zinc-blende ZnS in F-43m | HSE06@PBE | calculated band gap E$_g$ 3.15 eV [expt.: band gap = 3.6 eV (sphalerite, at Γ)]
InAlO$_3$ in R3c, +2.25% biaxial strain in the (0001) plane, other dimensions held | rSCAN | calculated band gap E$_g$ 2.80 eV
MnCoPd$_3$Ni$_3$ in P$\bar{4}$m2, +1% biaxial strain in the (001) plane | GGA-PBEsol | calculated band gap E$_g$ 0.00 eV
InAlPAs in Cc | GGA-PBE | calculated band gap E$_g$ 1.29 eV
CuC5N3H4S in P21, at 2 GPa | PBE+D3 | calculated band gap E$_g$ 1.19 eV
Na2TaNbO6 in R3, +1.5% biaxial strain in the (0001) plane, other dimensions held | PBE0@PBE | calculated band gap E$_g$ 6.87 eV
In$_2$GaAlN$_4$ in P3m1 | LDA | calculated band gap E$_g$ 0.61 eV
beta-quartz SiO$_2$, -4.5% uniaxial strain along [1-100], other dimensions held | GLLB-SC | calculated band gap E$_g$ 9.81 eV [expt.: unstrained SiO2 (phase not stated): band gap = 9.0 eV (indirect)]
SrAl$_2$HfO$_6$ in R32, at 3 GPa | r²SCAN | calculated band gap E$_g$ 4.41 eV
anatase TiO2 in I41/amd, at 9 GPa | GW (G₀W₀@PBE) | calculated band gap E$_g$ 3.52 eV [expt.: TiO2 (I41/amd) at ambient pressure: band gap = 3.4 eV]
GeSi$_3$ in R$\bar{3}$m | revTPSS | calculated band gap E$_g$ 0.00 eV
SnGe$_2$C$_3$ in Cc, Cc order | LDA | calculated band gap E$_g$ 1.42 eV